PET-OMat-S (machine-learned potential) gives orthorhombic V₂Zn₅Pt in C222, no. 21 a VRH shear modulus G of 42.97 GPa, a Hill Young's modulus E_H of 115.0 GPa, a Poisson's ratio (Voigt–Reuss–Hill average) of 0.338, a v_L (polycrystal) of 4.437 km s⁻¹, an isotropic aggregate V_S of 2.194 km s⁻¹ and an elastic Debye temperature θ_D of 300.6 K. SevenNet-0 (machine-learned potential) predicts that orthorhombic TiGaSi in Cmcm, no. 63 (+2.4% biaxial strain parallel to (001), zero out-of-plane strain) has a minimum optical phonon frequency ω_min at the Γ point (imaginary modes negative) of 59.19 1/cm. HSE06 hybrid DFT predicts that Ba2TlTaO6 in Fm-3m (+0.8% uniaxial strain along [001]) has a mean atomic volume of 15 Å³ per atom. vdW-DF-cx predicts that CuAu-ordered copper aluminum selenide ([110] axis strained uniaxially by -1.6%) has a strain energy per atom of 0.699 meV/atom and a uniaxial stress (+ tensile, − compressive) of -0.556 GPa. DFT (PBEsol) gives K2SnHfTe2Se2 in P2/m an incompressibility of 33 GPa. r2SCAN meta-GGA predicts that trigonal InScMo₂O₈ in P-3m1, no. 164 (remark: doubtful) has an average electron effective mass of 1.40 m_0. MACE-MPA-0 (machine-learned potential) predicts that MgCdHg2Te4 in P-42m has an isotropic aggregate V_S of 1.487 km s⁻¹ and an elastic Debye temperature θ_D of 149.8 K. r2SCAN meta-GGA predicts that Zr2CoIr3In2 in C222 (+3% biaxial strain in the (010) plane) has a longest Ir–neighbour distance in the first coordination sphere of 3.144 angstrom and an ε_zz (z normal to the (010) plane) of -4.436 %. r2SCAN meta-GGA predicts that hexagonal MgCdZnS₃ in P6₃mc, no. 186 has a minimum optical phonon frequency ω_min at the Γ point (imaginary modes negative) of 28.58 1/cm, a κ_l,avg (300 K) of 8.958 W/(m·K), a lattice thermal conductivity perpendicular to the c axis at 300 K of 10.29 W/(m·K), a lattice thermal conductivity in the c direction at 300 K of 6.291 W/(m·K) and a mean κ_lat of the monoisotopic crystal at T = 300 K of 9.279 W/(m·K). PET-OMat-S (machine-learned potential) gives tetragonal Mn₃Si₄ in I4/mmm, no. 139 a minimum optical phonon frequency ω_min at the Γ point (imaginary modes negative) of 79.57 1/cm. HSE06 hybrid DFT gives tetragonal CaPdGa₂Ge in I4mm, no. 107 a mean atomic volume of 19 Å³ per atom. DFT (PBEsol) gives MgRuAgSi in F-43m a C44 of 45.98 GPa, a direction-averaged Drude plasma frequency of 6.062 eV, a ρ_0λ averaged over transport directions of 9.164 10⁻¹⁶ Ω m², a Poisson's ratio (Voigt–Reuss–Hill average) of 0.415, a v_L (polycrystal) of 4.976 km s⁻¹ and an isotropic aggregate V_S of 1.901 km s⁻¹. r2SCAN+SOC predicts that Rh2IrCu3 in Amm2 has a mean atomic volume of 13 Å³ per atom. Experiment gives BaTiO3 (rhombohedral perovskite, R3m) a bulk modulus of 124 GPa (175 K, high-pressure neutron powder diffraction). DFT (PBEsol) predicts that rhombohedral barium metatitanate (at 5 gigapascals) has an incompressibility of 163 GPa. BEEF-vdW gives 2H-vanadium(IV) telluride (remark: without LO-TO splitting) a maximum zone-center phonon frequency (no LO-TO splitting) of 285 1/cm. PET-MAD-S 1.6 (machine-learned potential) predicts that trigonal In₃Ga₂AlSb₆ in P3m1, no. 156 has a mean atomic volume of 32 Å³ per atom. r2SCAN meta-GGA gives tetragonal Ge₂SiC in P-4m2, no. 115 ([110] axis strained uniaxially by +0.75%) a mean strain normal to the load axis of -0.174 %. DFT-LDA gives orthorhombic CaSnSeTe in Pmm2, no. 25 (remark: doubtful: it includes the strain energy of another functional's geometry) a ΔH_f of -1.1 eV per atom. r2SCAN meta-GGA gives triclinic SrAs₂SeS₃ in P1, no. 1 a static relative permittivity of 18. r2SCAN+D3(BJ) gives orthorhombic Sr₂PdO₄ in Cmmm, no. 65 (remark: without LO-TO splitting) a maximum zone-center phonon frequency (no LO-TO splitting) of 506 1/cm. DFT (PBEsol) gives Sc2Se3 in R-3 an elastic Debye temperature θ_D of 306.6 K. SevenNet-0 (machine-learned potential) predicts that monoclinic TaMoW₂ in P2/m, no. 10 has a VRH shear modulus G of 44.14 GPa, a Hill Young's modulus E_H of 125.4 GPa, a Poisson's ratio (Voigt–Reuss–Hill average) of 0.420, a v_L (polycrystal) of 4.460 km s⁻¹, an isotropic aggregate V_S of 1.655 km s⁻¹ and an elastic Debye temperature θ_D of 219.2 K. WC gives Ti2Sn in I4/mmm (+2.4% shear strain between [001] and [100]) an average DOS within approximately ±0.2 eV of the Fermi level of 1.092 states/eV per atom and an average Fermi velocity of 1.857 10⁵ m/s. DFT-LDA gives cubic TiRu₃B in Pm-3m, no. 221 a ΔH_f of -0.3 eV per atom.